Q: What does DFT-r2SCAN give for Al3GaP3Sb in Cm, monoclinic (-3% uniaxial strain along [010])?
A: The calculated smallest direct gap is 0.415 eV.

Q: What does DFT-HSE06 give for Sn2Cs2Cl5I in Amm2, orthorhombic (-2% biaxial strain in the (001) plane)?
A: The calculated smallest direct gap is 1.842 eV, the energy relative to the unstrained cell is 4.786 meV/atom and the mean in-plane stress, positive in tension is -1.042 GPa.

Task: estimate the optB88-vdW result for half-Heusler NbRuSb in F-43m.
Answer: calculated smallest direct gap 1.402 eV

Q: What does HISS give for SnHfO4 in C2/m, monoclinic?
A: The calculated smallest direct gap is 5.861 eV.

Experimentally, Ga2S3 (α, monoclinic, Cc) has an optical gap of 3.44 eV.
Task: estimate the GW (G0W0@r²SCAN) result for gallium sesquisulfide in Pbcn, orthorhombic.
Answer: calculated smallest direct gap 1.885 eV

Q: What does DFT-HSE06 give for Ga3InP2As2 in P3m1, trigonal (at 1 GPa)?
A: The calculated smallest direct gap is 1.386 eV.

In the lab, Ga0.25Al0.75N (alloy, wurtzite, P63mc) shows a band gap of 5.25 eV (film, 300 K, deep-UV photoluminescence).
Q: What does DFT-PBEsol give for ordered Ga0.25Al0.75N in C2/m, monoclinic (-1.5% biaxial strain in the (001) plane)?
A: The calculated smallest direct gap is 3.726 eV.

Q: What does mBJ give for CdAg2SiSeTe3 in Cm, monoclinic (-3.6% biaxial strain in the (100) plane, other dimensions held)?
A: The calculated smallest direct gap is 1.170 eV.